Computed values

* ZrNO4 (P2_1/m): r2SCAN+rVV10 calculated least direct gap 2.43 eV
* LiFe(SO4)F (P-1): r2SCAN+U volume 11.2 Å³/atom
* nickel scandium aluminum sulfide (NiScAlS4) (P4_122): r2SCAN+rVV10 volume 18.6 Å³/atom
* scandium arsenide (Sc4As3) (R-3m), (10-17) face: r2SCAN+rVV10 surface energy 0.88 J/m2
* CBi2 (Fmmm): r2SCAN+rVV10 density 7.90 g/cm³, energy above competing phases 780 meV/atom, cohesive energy 3.49 eV/atom, states at Fermi level 0.14 per eV per atom
* nickel copper silicide (Ni2CuSi2) (C2/m): r2SCAN volume 11.8 Å³/atom
* SrCO3 (P-62c): r2SCAN shear modulus 14 GPa, Young's modulus 38 GPa [measured: SrCO3 (Pnma): shear modulus = 31 GPa (Brillouin scattering)]
* cadmium molybdenum telluride (CdMoTe2) (Cm): r2SCAN+rVV10 formation energy -0.33 eV/atom
* GaAlP2 (P-4m2): r2SCAN bulk modulus 89 GPa
* Y12Fe5Pb (Immm), temperature: 300: r2SCAN (remark: without scattering by electrons or spins; metallic, and in good metals electrons carry most of the heat; the lattice part leaves out scattering by electrons, so may be too high) lattice thermal conductivity in its best direction at 300 K by the Boltzmann equation in r2SCAN 2.36 W/(m K), mean lattice thermal conductivity with one isotope of each element at 300 K by the Boltzmann equation in r2SCAN 2.18 W/(m K), lattice thermal conductivity along a at 300 K by the Boltzmann equation in r2SCAN 2.36 W/(m K), lattice thermal conductivity along b at 300 K by the Boltzmann equation in r2SCAN 1.95 W/(m K), lattice thermal conductivity along c at 300 K by the Boltzmann equation in r2SCAN 2.23 W/(m K)
* MoO2 (I41/amd): r2SCAN+U shear modulus 49 GPa, Young's modulus 134 GPa
* Be3As2 (I-42d): diffusion Monte Carlo on cohesion (with LDA's fixed nodes, against r2SCAN+rVV10) correction by diffusion Monte Carlo to the cohesive energy -0.42 eV per atom
* cesium iron molybdenum oxide (CsFeMoO5) (P2_1): r2SCAN calculated least direct gap 2.36 eV
* Be2SiON2 (Pmc2_1): r2SCAN shear modulus 177 GPa, Young's modulus 423 GPa
* HBO2 (P3_2): r2SCAN+rVV10 formation energy -1.97 eV/atom [measured: HBO2 (phase not stated): formation enthalpy = -2.058 eV/atom (298.15 K)]
* lanthanum oxide (La4O5) (P-3m1): r2SCAN+rVV10 density 6.44 g/cm³, energy above competing phases 17 meV/atom, cohesive energy 6.91 eV/atom, states at Fermi level 0.06 per eV per atom